Sc2TaNbGe2 in P-4m2, (001) surface, 14.7 Å film | HSE | calculated VBM–CBM gap: 0.00 eV
U₂Ni₁₂P₇ in #174, neutral P vacancy defect (7-fold site), supercell of 42 atoms | GGA-PBEsol | electron spin polarization in an energy window around E_F: 28.70 % | maximum site-projected spin moment: 1.503 μB
CaMg2V2O8 in R3m | GGA-PBEsol | calculated VBM–CBM gap: 2.90 eV
K4MnBr6 in R-3c | r²SCAN | maximum site-projected spin moment: 4.627 μB
As₂S₅ in #43 | GGA-PBEsol | average ε_∞: 6.275 | static refractive index n(0) averaged over directions: 2.505; vs measured: As2S5 (amorphous): refractive index = 2.2 (at 633 nm)
Ba₃Ag₈Ga₃ in #2, La substituting for Ba (17-fold site), site fraction 1/6 | HSE | N(E) within ~0.4 eV of E_F: 0.421 states/eV per atom
NaLi₂AgI₄ in #39 | PET-MAD-S 1.6 (machine-learned potential) | compression modulus: 16 GPa
HfTiP in #157, Sc substituting for Hf, site fraction 1/9 | GGA-PBEsol | N(E) within ~0.4 eV of E_F: 0.754 states/eV per atom
Ag₅Al₄ in #139 | GGA-PBEsol | N(E) within ~0.2 eV of E_F: 0.330 states/eV per atom
V₄Pd₃AuNi₁₆ in #215 | r²SCAN (remark: doubtful: the average over energy may be far from the value at the Fermi level itself, and can even change the other way) | N(E) within ~0.4 eV of E_F: 0.952 states/eV per atom
MgPb₂SnSe₂S₂ in #11 | GGA-PBEsol | lattice parameter a: 7.162 Å | lattice parameter b: 4.091 Å | cell parameter along the c axis: 13.65 Å | D_calc: 6.585 g cm⁻³ | mean nearest-neighbour (NN) spacing: 2.779 Å | conventional unit-cell parameter β: 100.5 °
Pb₄S₃Se in #42, Sb substituting for Pb (next to 5 S and 1 Se), site fraction 1/16 | HSE | calculated largest energy gap near the Fermi level: 0.851 eV | calculated highest occupied to lowest unoccupied eigenvalue gap: 0.000 eV
BaInSb in Pnma | HSEsol | calculated VBM–CBM gap: 0.00 eV
Rb₃OI(112̄0) surface in #194, 15.4 Å thin film | HSEsol+SOC | IP: 2.59 eV
Ba₂ZnAl in #160 | PET-MAD-S 1.6 (machine-learned potential) | G_H: 6.25 GPa | E_VRH: 15.42 GPa | elastic constant C11: 33.31 GPa | elastic constant C12: 5.28 GPa | elastic constant C13: 1.94 GPa | elastic constant C33: 12.52 GPa
MoNCl₃ in #2, neutral Cl vacancy defect (site 4 of 6), supercell of 40 atoms | PBEsol+DMFT | maximum long-time d-shell magnetic moment in the paramagnetic phase: 0.679 μB | maximum short-time (τ = 0) d-shell moment: 1.742 μB
YNiAl3 in Pnma, (010) surface, 6.0 Å film | rev-vdW-DF2 | WF: 4.17 eV
ZnTe in F-43m, (110) surface, 12.8 Å film | r²SCAN | IP: 5.41 eV; vs measured: ionisation energy = 5.76 eV ((110) face)
CaZnSn in #216, Ga substituting for Sn, site fraction 1/8 | r2SCAN+SOC | N(E) within ~0.4 eV of E_F: 0.165 states/eV per atom
GeO₂(100) surface in #33, 5.2 Å thin film | HSEsol (remark: doubtful: it includes the strain energy of another functional's geometry) | surface energy per unit area: 0.64 J m⁻²
Ga₇AlAs₂Sb₆ in #6 | LDA | calculated highest occupied to lowest unoccupied eigenvalue gap: 0.032 eV
Cu₂CrS₄, Fe substituting for Cu in a sheet, site fraction 1/8 | r2SCAN+rVV10 (remark: doubtful) | ΔE_sub: -0.84 eV
LaY₃AgAu in #139 | r²SCAN | compression modulus: 51 GPa
KZrTe₂, (112̄0)-oriented film, ~8 Å thick, indexed on the ordered crystal's axes, outermost K replaced by Cs | r²SCAN | N(E) within ~0.2 eV of E_F: 0.549 states/eV per atom
Co₅Pd₄Ni₃ in #8, neutral Co vacancy defect (next to 6 Co, 1 Ni and 5 Pd), supercell of 36 atoms | GGA-PBEsol | average outward movement of the atoms coordinating the defect site: 0.004 Å | greatest distance moved by any host atom: 0.102 Å
BaPt₂P in #141 | r²SCAN | lattice parameter a: 5.249 Å | cell parameter along the c axis: 15.19 Å
ScCo2Ga3 in Cmcm | SCAN+rVV10 (remark: doubtful: the cell isn't fully relaxed) | calculated VBM–CBM gap: 0.00 eV
2H-MoSSe, nanosheet, 1L nanosheet | r2SCAN+D3(BJ) (remark: doubtful) | IP: 6.20 eV
Sr₃CaCu₂Sb₂ in #115 | GGA-PBEsol | volume: 27.8 A^3/atom
Ti₃Cu₂O(001) surface in #213, 10.0 Å thin film | vdW-DF-cx | N(E) within ~0.2 eV of E_F: 0.990 states/eV per atom
Cu2HgSiS4 in Pmn21, Sb substituting for S (site 3 of 3), 1 in 16 | r²SCAN | ΔE_sub: 2.13 eV
PdNb₂Se₆ in #12 | LDA | N(E) within ~0.4 eV of E_F: 0.234 states/eV per atom